{"compound": "H2O/MgO(001) (ε = −1%)", "method": "PBE-D3", "distance from the site [Å]": 2.26, "shift of the vacuum level [eV]": 0.16}
{"compound": "CuScO2, doped with 10^20.7 cm⁻³ Sr, grown at 1100 °C with anion share 1 and copper share 0.5 and 10^−2 bar of hydrogen, annealed at 400 °C", "method": "HSE06 with PBEsol spin-orbit and vibrational shifts", "remark": "hydrogen from H2 or its compound with the anion, whichever gives it the lower chemical potential", "acceptor level [eV]": 0.256}
{"compound": "PbLu3V4O16", "space_group": "I-42d", "method": "r²SCAN", "largest atomic moment [μB]": 0.18, "magnetisation [T]": 0.04}
{"compound": "tetragonal GaCs2F5", "space_group": "I4mm", "method": "r²SCAN", "volume [Å³/atom]": 23}
{"compound": "tetragonal Ni2GdB2C", "space_group": "I4/mmm", "method": "r²SCAN", "remark": "the magnetic order is undecided", "magnetic moment [μB/atom]": 1.2, "experiment": "saturation moment per atom = 1.2 μB (single crystal, in a saturating field, 1.5 K, extraction magnetometry)"}
{"compound": "tetragonal AlCuSiSe4", "space_group": "I-4", "method": "DD-r²SCANH with spin-orbit coupling", "excess of the least direct gap over the band gap by DD-r2SCANH [eV]": 0.00}
{"compound": "orthorhombic PaC", "space_group": "Pmmm", "method": "r²SCAN+rVV10", "formation energy [eV/atom]": -0.2}
{"compound": "Fe2P-type Mn2P", "space_group": "P-62m", "method": "r²SCAN", "density [g/cm³]": 6.27, "energy above competing phases [meV/atom]": 13, "cohesive energy [eV/atom]": 3.82, "states at Fermi level [per eV per atom]": 0.48, "experiment": "density = 6.32 g/cm³ (Fe2P type)"}
{"compound": "monoclinic CrFeK4O8", "space_group": "Cm", "method": "r²SCAN+U", "density [g/cm³]": 2.81, "energy above competing phases [meV/atom]": 50}
{"compound": "tetragonal ZrHfSb", "space_group": "I4/mmm", "method": "r²SCAN", "formation energy [eV/atom]": -0.7}
{"compound": "monoclinic MgSrP2O7", "space_group": "P21", "method": "PBEsol, at the excited state's structure", "depth of Ce³⁺'s 5d level below the conduction band [eV]": 0.93}
{"compound": "monoclinic CaHPO4", "space_group": "Cc", "method": "PBEsol", "formation energy [eV/atom]": -2.4, "experiment": "CaHPO4 (P-1): formation enthalpy = -435.2 kcal/mol (298 K)"}